- BN (space group F-43m), +1.2% uniaxial strain along [110]: HSE03 calculated direct band gap 10.10 eV; vs experiment: BN (hexagonal (layered), P63/mmc): smallest direct gap 6.42 eV (film, 300 K, photocurrent excitation spectroscopy)
- wurtzite MgSe, under biaxial strain of +2% in the (0001) plane: GGA-PBEsol a-axis lattice constant 4.304 Å, c 6.631 Å, density 3.224 g cm⁻³, average nearest-neighbor distance ⟨d_NN⟩ 2.583 Å, minimum distance from Se to its nearest neighbors 2.583 Å, longest Se–X distance (X = first-shell neighbor) 2.591 Å; vs experiment: unstrained MgSe (hexagonal, P63mc): a = 4.145, c = 6.723 Å; unstrained MgSe (phase not stated): density 4.21 g/cm³
- TiMoGe₂Si₂ (space group F222, No. 22): GGA-PBE average volume per atom 15 Å³ per atom
- L12 Pd₃La (space group Pm3̄m, No. 221): GGA-PBE enthalpy of formation -0.8 eV per atom
- AlAs, -2.4% biaxial strain parallel to (110), zero out-of-plane strain: PET-OMat-S (machine-learned potential) E_strain 14.45 meV atom⁻¹, average in-plane normal stress (+ tensile, − compressive) -4.303 GPa
- zinc-blende CdTe (space group F-43m), -2% biaxial strain in the (001) plane: PET-MAD-S 1.6 (machine-learned potential) average volume per atom 35 Å³ per atom; vs experiment: unstrained CdTe (F-43m): volume 34.01 Å³/atom (diffraction)
- Cd₂SSe (space group P4̄m2, No. 115): GGA-PBEsol CBM effective mass 0.07 m₀
- Ga₂Au (space group Fm3̄m, No. 225), under an applied pressure of 10 GPa: PBE+D3 near-Fermi-level density of states (DOS, window half-width ≈ 0.2 eV) 0.268 states/eV per atom, avg. Fermi velocity v_F 11.73 10⁵ m/s
- Ni₃Mg₂N (space group R3̄m, No. 166): r²SCAN (remark: without LO-TO splitting) highest-frequency Γ mode without LO–TO splitting 432 cm^-1
- Mg2AgAu (space group P4/mmm): GGA-PBEsol near-Fermi-level density of states (DOS, window half-width ≈ 0.4 eV) 0.286 states/eV per atom, maximum zone-centre phonon frequency ω_max of the modelled cell 267.5 cm^-1
- NbIr2Al (space group P4/mmm): PET-OMAD-S (machine-learned potential) VRH shear modulus G 116.6 GPa, Young's modulus (Voigt–Reuss–Hill average) 301.1 GPa, stiffness matrix element C11 405.6 GPa, stiffness matrix element C12 121.9 GPa, stiffness matrix element C13 190.0 GPa, stiffness matrix element C33 346.9 GPa
- CaNi2P2 (space group I4/mmm): GGA-PBEsol average volume per atom 14 Å³ per atom
- AlInP₂ (space group P4̄m2, No. 115), under uniaxial strain of +1.6% in the [110] direction: GFN1-xTB (tight binding) E_strain 1.070 meV atom⁻¹, longitudinal stress in uniaxial tension (+) or compression (−) 0.925 GPa
- wurtzite CdS: PET-OMat-S+D3(BJ) (machine-learned potential) average volume per atom 25 Å³ per atom; vs experiment: volume 25.12 Å³/atom (diffraction)
- TaRuGe (space group P4/nmm): PET-MAD-S 1.6 (machine-learned potential) average volume per atom 16 Å³ per atom
- AlB2-type ZrB2 (space group P6/mmm), at 2.5 GPa: GGA-PBEsol bulk modulus B_0 260 GPa; vs experiment: ZrB2 (P6/mmm) at ambient pressure: bulk modulus 218 GPa
- PbS₂ (space group P4₂/mnm, No. 136): LAK (remark: doubtful: it includes the strain energy of another functional's geometry) enthalpy of formation 0.0 eV per atom
- ZnMgO₂ (space group P3m1, No. 156), +1.5% biaxial strain parallel to (0001), zero out-of-plane strain: HSE06@PBE calculated bandgap 3.5 eV; vs experiment: Mg0.5Zn0.5O (alloy): band gap 4.5 eV (film)
- TiMo3 (space group Cmmm): GGA-PBEsol average volume per atom 15 Å³ per atom
- Ag3Pb (space group Pm-3m): GGA-PBE average volume per atom 21 Å³ per atom
- Ti2HfCN2 (space group I4mm): SevenNet-l3i5 (machine-learned potential) bulk modulus B_0 257 GPa
- HfNiSi (space group F-43m), at 4 GPa: GGA-PBEsol (remark: without LO-TO splitting) highest-frequency Γ mode without LO–TO splitting 323 cm^-1
- B₃PN₂ (space group Imm2, No. 44): GFN1-xTB (tight binding) CBM effective mass 0.65 m₀
- B2 AlCo: GGA-PBEsol (remark: without LO-TO splitting) highest-frequency Γ mode without LO–TO splitting 341 cm^-1
- Ir₂Sr (space group Fd3̄m, No. 227): LDA near-Fermi-level density of states (DOS, window half-width ≈ 0.2 eV) 1.034 states/eV per atom
- ZnBeS₂ (space group P4̄m2, No. 115): GGA-PBEsol lowest optical-branch frequency at the BZ center (negative for an imaginary mode) 144.2 cm^-1, average ε_∞ 5.751, static refractive index n(0) averaged over directions 2.398, extraordinary minus ordinary refractive index 0.026
- D022 Al₃V, +3% biaxial strain parallel to (001), zero out-of-plane strain: GGA-PBEsol (remark: doubtful) near-Fermi-level density of states (DOS, window half-width ≈ 0.2 eV) 0.233 states/eV per atom
- 4H-Ge, P63/mmc starting geometry: GGA-PBEsol bulk modulus B_0 66 GPa; vs experiment: Ge (diamond cubic, Fd-3m): bulk modulus 77 GPa
- MgZnSe2 (space group R-3m), -1.2% uniaxial strain along [0001]: GGA-PBEsol ⟨ε_⊥⟩ 0.276 %
- 2H-SiC (space group P63mc), at 4 GPa: MEAM (force field) average volume per atom 10 Å³ per atom; vs experiment: SiC (P63mc) at ambient pressure: volume 10.34 Å³/atom (diffraction)
- TiZrHfN₃ (space group I4mm, No. 107): GGA-PBEsol resistivity ρ at 300 K 24 μΩ cm
- AgYSb₂ (space group P4/nmm, No. 129): GGA-PBEsol average volume per atom 23 Å³ per atom